Simulation summary

At the r²SCAN level, CsAgMgTe₂ (I4̄m2) shows a lowest optical phonon at the zone centre (negative if imaginary) of 42.55 cm⁻¹, a mean electronic relative permittivity of 5.382, a long-wavelength refractive index (mean over directions) of 2.320 and a birefringence (extraordinary less ordinary index) of -0.163.
According to PET-OMat-S (machine-learned potential), wolframite indium orthotantalate (+0.5% biaxial strain in the (001) plane) has a lowest optical phonon at the zone centre (negative if imaginary) of 102.6 cm⁻¹.
According to GGA-PBEsol, ZnGeN2 (I-42d) has a lowest optical phonon at the zone centre (negative if imaginary) of 165.6 cm⁻¹, a mean electronic relative permittivity of 6.157 and a long-wavelength refractive index (mean over directions) of 2.481. Experiment gives ZnGeN2 (alloy, P63mc) a refractive index of 2.35 (film, at 632.8 nm, rutile prism coupling).
According to r²SCAN, Rb₂AuCl (R3̄m) has a lowest optical phonon at the zone centre (negative if imaginary) of 53.90 cm⁻¹, a mean electronic relative permittivity of 2.947, a long-wavelength refractive index (mean over directions) of 1.717 and a birefringence (extraordinary less ordinary index) of -0.070.
According to HSE06, ScAgSi (P-6m2) has a lowest optical phonon at the zone centre (negative if imaginary) of 127.6 cm⁻¹.
According to PET-MAD-S 1.6 (machine-learned potential), NbPt₃ (P4/mmm) has a lowest optical phonon at the zone centre (negative if imaginary) of 77.95 cm⁻¹.
According to HSE06, Ta₃Cr (P4/mmm) (+2% biaxial strain in the (100) plane) has a lowest optical phonon at the zone centre (negative if imaginary) of 68.23 cm⁻¹.
At the r²SCAN level, BaPtBiO6 (P312) (+1% uniaxial strain along [11-20]) shows a lowest optical phonon at the zone centre (negative if imaginary) of 87.97 cm⁻¹.
At the GGA-PBEsol level, Ca₂Rh₃Ni (R3̄m) (-1% uniaxial strain along [1-100]) shows a lowest optical phonon at the zone centre (negative if imaginary) of 101.4 cm⁻¹.
According to PET-MAD-S 1.6 (machine-learned potential), InGaBP₃ (Imm2) has a lowest optical phonon at the zone centre (negative if imaginary) of 77.11 cm⁻¹, a mean lattice thermal conductivity at 300 K of 26.71 W/(m K) and a mean lattice thermal conductivity at 300 K with a single isotope of each element of 27.35 W/(m K).
At the PET-OMat-S (machine-learned potential) level, Hf₂CSn MAX phase (P6₃/mmc) (+4.5% shear strain between [1-100] and [0001]) shows a lowest optical phonon at the zone centre (negative if imaginary) of 48.02 cm⁻¹.
According to PBEsol+D3(BJ), Ca₂Al₂Se₅ (P3̄m1) has a lowest optical phonon at the zone centre (negative if imaginary) of 34.14 cm⁻¹.